## orthorhombic In4Rh2Hf5 (#55)
r²SCAN results
volume: 20.1 Å³ per atom
experimental value: volume 19.88 Å³/atom (diffraction)

## triclinic Al2CaSi6O16 (#1)
r²SCAN results
volume: 14.1 Å³ per atom

## monoclinic NbCuO3 (#12)
r2SCAN+rVV10 results
volume: 13.3 Å³ per atom
experimental value: volume 13.54 Å³/atom (diffraction)

## tetragonal ZnNd2BaS5 (#140)
r²SCAN results
volume: 23.6 Å³ per atom
experimental value: volume 23.24 Å³/atom (diffraction)

## tetragonal Cr5SiB2 (#140)
PBEsol results
volume: 9.8 Å³ per atom

## orthorhombic Si2Te (#63)
rev-vdW-DF2 results
volume: 25.8 Å³ per atom

## tetragonal AlBe2Os2 (#127)
r²SCAN results
volume: 11.1 Å³ per atom

## monoclinic In4Se3S2 (#12)
r2SCAN+rVV10 results
volume: 24.4 Å³ per atom

## trigonal ordered AuGa0.5Al0.5O2 (#164)
r²SCAN results
volume: 11.6 Å³ per atom

## rock-salt indium phosphide
r²SCAN results
volume: 20.7 Å³ per atom
experimental value: InP (F-43m): volume 25.41 Å³/atom (diffraction)

## orthorhombic AuTi3 (#63), spin-paired calculation
r²SCAN results
volume: 16.8 Å³ per atom
experimental value: AuTi3 (Pm-3m): volume 17.83 Å³/atom (diffraction)

## CdGaSbTe (R3m)
HSE06 results
volume: 31.9 Å³ per atom